First-principles data

AcGaSi (space group Cmcm, no. 63); r²SCAN; magnetic moment: 0.0 μB/atom
Bi₂MgGeO₆ (space group R3, no. 146); r²SCAN; magnetic moment: 0.0 μB/atom
Pt3Bi2Se2 (space group I213); r²SCAN; magnetic moment: 0.0 μB/atom
SrBe2N2 (space group I4/mcm), (103) surface; r2SCAN+rVV10; surface energy: 1.4 J m-2
KLaSnO₄ (space group P4̄2₁m, no. 113); r²SCAN; V/N: 16 Å3/atom
HfN on nitride planes Al·Al·Al·Al·Al·In·Al on GaN at +0% strain, In in channel plane 5; our DFT code (PBE) (remark: planes in order from the GaN); 2DEG sheet density: 10.3 10¹²/cm²; buckling height of the least buckled nitride plane: 0.57 Å; 2DEG depth: 10.2 Å; subband spacing: 0.639 eV
Nb-doped WS₂ (10^17.5 cm⁻³) grown at 1025 °C with an anion share of 0.7; our DFT code (r2SCAN); common logarithm of the number of holes per cubic centimeter: 17.17; acceptor ionization energy: 0.110 eV; solid solubility as log10(atoms/cm³): 20.76; solute supersaturation Δμ: -1.48 eV
Si: silicon with 2 Sn added and 3 Si removed, structure 3bc664; our DFT code (PBEsol); E_rel (start = 0): -0.53 eV
KLiO (space group Cmce, no. 64); r2SCAN+rVV10; magnetic moment: 0.0 μB/atom
orthorhombic YF3 (space group Pnma); r²SCAN; E_f: -4.5 eV/atom [expt.: formation enthalpy -1718 kJ/mol (at 298 K)]
BaLaRh₂Si₂(001) surface (space group Pmma, no. 51); r2SCAN+rVV10; vacuum work function: 2.5 eV
Mo₃Ge₄Si₂ (space group Pnma, no. 62), compare: mixture; RPBE; V_0 (RPBE): 15.66 Å3/atom; ΔE_f (RPBE): -0.234 eV/atom
Mg-doped GaAs (10^20 cm⁻³) grown at 400 °C with an anion share of 0.65; VASP (PBEsol with hybrid band edges); common logarithm of the number of holes per cubic centimeter: 17.71; acceptor ionization energy: 0.0203 eV; solute supersaturation Δμ: 0.474 eV
rhombohedral BiAlO₃; r2SCAN with spin-orbit coupling; valley splitting at the valence band maximum (r2SCAN): 24 meV
defect chalcopyrite HgGa₂S₄; r2SCAN+rVV10; E_f: -0.7 eV/atom
Na₄BaO₃ (space group C2/m, no. 12); PBEsol; V/N: 16 Å3/atom
TiSe₃ (space group P2₁/m, no. 11); r2SCAN+rVV10; E_f: -1.0 eV/atom
CeAuSb (space group P6₃/mmc, no. 194); r2SCAN+rVV10; maximum local moment m_max: 1.24 μB; net magnetization: 0.24 T; magnitude of the spin polarization at the Fermi level: 22 %; ferromagnetic stabilization energy relative to the lowest competing magnetic order: 16 meV per magnetic atom
Ac2MgSiAs (space group P4/nmm); r²SCAN; V/N: 30 Å3/atom
CuZrGeTe₃ (space group R3m, no. 160); r2SCAN+rVV10; V/N: 26 Å3/atom
ThPt₃Hg (space group I4/mmm, no. 139), NM calculation; r2SCAN+rVV10; V/N: 19 Å3/atom
CsAlO2 (space group Fd-3m); r²SCAN; ρ: 4.75 g cm⁻³; E_hull (compound itself excluded from the hull): -162 meV per atom; cohesive energy E_c: 5.26 eV/atom
GdSeCl (space group Pmmn, no. 59); r2SCAN+rVV10; ρ: 5.15 g cm⁻³; E_hull (compound itself excluded from the hull): 40 meV per atom; cohesive energy E_c: 5.13 eV/atom
BaAuGa(101) surface (space group Pnma, no. 62); r²SCAN; vacuum work function: 2.0 eV